Calculated properties

[PBEsol] NiFe₂ [No. 225]: density of states N(E) averaged over approximately EF ± 0.2 eV = 1.149 states/eV per atom, ⟨vF⟩ = 2.533 10⁵ m/s, degree of spin polarisation around EF = -71.43 %, elastic constant C11 = 179.5 GPa, elastic constant C12 = 142.5 GPa, elastic constant C44 = -12.85 GPa
[PBE] Zr₄FeP [No. 124]: ΔEf = -0.56 eV/atom
[SCAN] Sr₂TiSnO₆ [No. 123], +1% [100] uniaxial strain: calculated band gap = 3.25 eV
[PBEsol] PbSn [No. 119]: density of states N(E) averaged over approximately EF ± 0.2 eV = 0.529 states/eV per atom, ⟨vF⟩ = 12.50 10⁵ m/s
[PBE] BaMg₂PAs [No. 99] (remark: doubtful): low-frequency dielectric constant = 14.2
[LDA] ordered ReSSe₀.₅Te₀.₅ [No. 156]: ΔEf = -0.27 eV/atom
[r2SCAN] FeCo₃ [No. 164], P3̄m1-ordered, unlike-pair fraction 25% (remark: doubtful: it includes the strain energy of another functional's geometry): configurational energy (P6̄m2 ordering taken as zero) = -10.40 meV/atom
[MACE-MPA-0 (machine-learned potential)] InBN2 [P3m1] (remark: doubtful: the cell is unstable against strain in DFT): elastic constant C11 = 74.67 GPa, elastic constant C12 = 313.8 GPa, elastic constant C13 = 94.05 GPa, elastic constant C33 = 472.8 GPa, elastic constant C44 = 71.83 GPa
[LDA+SOC] WNbSe2Te2 [P3m1] (remark: doubtful: it includes the strain energy of another functional's geometry): ΔEf = -0.46 eV/atom
[LDA] CdSnGe₂O₄ [No. 8]: electron effective mass m* = 0.39 m0
[PBEsol] Ir4In5Ga3 [P-43m] (remark: doubtful): density of states N(E) averaged over approximately EF ± 0.4 eV = 0.462 states/eV per atom
[PBE0@PBE] BiAlO₃ [No. 160], biaxially strained by -1.5% in the (0001) plane: calculated band gap = 4.69 eV
[revPBE] RhCu [No. 187], biaxially strained by -2% in the (0001) plane (remark: doubtful): density of states N(E) averaged over approximately EF ± 0.2 eV = 1.324 states/eV per atom
[PBE] LiSi [No. 71]: density of states N(E) averaged over approximately EF ± 0.2 eV = 0.183 states/eV per atom, ⟨vF⟩ = 6.176 10⁵ m/s
[LDA] GaInO3 [Cm] (remark: doubtful): hole effective mass (harmonic mean over directions) = 1.989 m0
[MACE-MPA-0+D3(BJ) (machine-learned potential)] Ba₂LaSbO₆ [No. 148]: ΔEf = -2.88 eV/atom
[PBEsol] S [No. 152]: cell volume per atom = 24.9 Å^3/atom [experiment: S (Fddd): volume = 25.52 Å³/atom (diffraction)]
[GFN1-xTB (tight binding)] AgCuI₂ [No. 156]: compression modulus = 47 GPa
[PBE] Pt₂Hg₂O₇ [No. 227], +2% [001] uniaxial strain (remark: doubtful): density of states N(E) averaged over approximately EF ± 0.4 eV = 0.505 states/eV per atom
[PBEsol] MnFePd₃Ni₃ [No. 115], biaxially strained by -0.8% in the (100) plane: density of states N(E) averaged over approximately EF ± 0.2 eV = 0.682 states/eV per atom, degree of spin polarisation around EF = -38.97 %, highest spin moment of any atom = 3.665 Bohr magnetons, energy relative to the unstrained structure = 1.266 meV/atom, average in-plane stress (tensile positive) = -1.975 GPa
[MACE-MPA-0 (machine-learned potential)] Sr₃CdIrO₆ [No. 167], biaxially strained by -1.6% in the (0001) plane: cell volume per atom = 14.5 Å^3/atom
[LDA] ordered Sn₀.₅Ge₀.₅S [No. 123]: lowest optical phonon frequency at Γ (imaginary shown as negative) = -137.9 cm-1
[SevenNet-l3i5 (machine-learned potential)] NbW₆MoPt₄ [No. 6], biaxially strained by +1% in the (010) plane: cell volume per atom = 16.2 Å^3/atom
[SevenNet-0 (machine-learned potential)] Sc₃C₂I [No. 164]: elastic constant C44 = 41.18 GPa, Hill-averaged Poisson ratio = 0.267, aggregate compressional wave velocity VP = 6.151 km s⁻¹, polycrystalline transverse sound velocity = 3.470 km s⁻¹, elastic-constant Debye temperature TD = 449.4 K
[LDA] MoSeTe [No. 186]: hole effective mass (harmonic mean over directions) = 1.089 m0
[PBEsol] CdZn3O4 [Cm], +2% biaxial strain in the (100) plane: calculated band gap = 0.28 eV [experiment: CdZn3O4 (alloy, P63mc): band gap = 2.46 eV (film, near-band-edge luminescence)]
[PBEsol] Pb₂Hg₃Se₅ [No. 119]: ΔEf = -0.21 eV/atom
[PBE] ordered Mg₀.₂₅Cd₀.₇₅S [No. 38] (remark: without LO-TO splitting): top zone-centre optical mode = 314 cm-1
[PBE] ordered Hf₀.₅Ti₀.₅VO₄ [No. 6], (010) plane strained biaxially by +2.4%, remaining dimensions unchanged: magnetic moment per atom = 0.17 Bohr magnetons per atom
[rev-vdW-DF2] ordered GeSb₂Se₁.₅Te₂.₅ [No. 160], biaxially strained by +2.25% in the (0001) plane: energy relative to the unstrained structure = 6.558 meV/atom, average in-plane stress (tensile positive) = 1.586 GPa
[PBE] TiNbCN [No. 160]: a-axis lattice constant = 3.088 angstrom, unit cell dimension c = 15.24 angstrom, mass density = 6.599 g cm⁻³, mean nearest-neighbour (NN) spacing = 2.165 angstrom
[PET-OMAD-S (machine-learned potential)] NbTaMo2 [P4/mmm]: elastic constant C44 = 40.98 GPa, Hill-averaged Poisson ratio = 0.379, aggregate compressional wave velocity VP = 4.871 km s⁻¹, polycrystalline transverse sound velocity = 2.151 km s⁻¹, elastic-constant Debye temperature TD = 285.1 K